When magnesium manganese sulfide (MgMnS₂) (P4̄m2) is calculated with PBE (remark: doubtful), the hole mass (harmonic mean over directions) is 1.766 m_e.
When a two-dimensional (2D) nanosheet of Mo₂SeTe₃ (uniaxially strained in-plane by +0.5%, normal to a shortest lattice vector) is calculated with HSE06, the calculated band gap is 1.74 eV.
When Mg₄O₈SiSn (F4̄3m) is calculated with MACE-MPA-0 (machine-learned potential) (remark: without LO-TO splitting), the highest zone-center phonon frequency is 755 cm-1.
Experiment gives BaFBr (P4/nmm) a band gap of 8.3 eV (excitation spectrum threshold). When matlockite-type BaFBr (P4/nmm) is calculated with PBE+D3(BJ), the calculated smallest direct gap is 5.228 eV.
We ran PBE on C₂HfSi (P6₃mc) and found that its volume is 13.3 Å³/atom.
When MoS₃TeW (P3m1) ((0001)-plane biaxial strain: -1.5%) is calculated with PBE+D3(BJ), the calculated band gap is 0.54 eV.
We ran WC on Ta2Si (I4/mcm) and found that its density of states within about 0.2 eV of the Fermi level is 0.572 states/eV per atom.
We ran r²SCAN on As₃Ga₄Sb (R3m) ((0001)-plane biaxial strain: -0.8%) and found that its lattice constant a is 4.060 Å, its lattice constant c is 40.27 Å, its density is 5.420 g/cm³, its mean distance to the nearest neighbour is 2.470 Å, its shortest distance from As to its first shell of neighbours is 2.445 Å and its longest distance from As to its first shell of neighbours is 2.477 Å.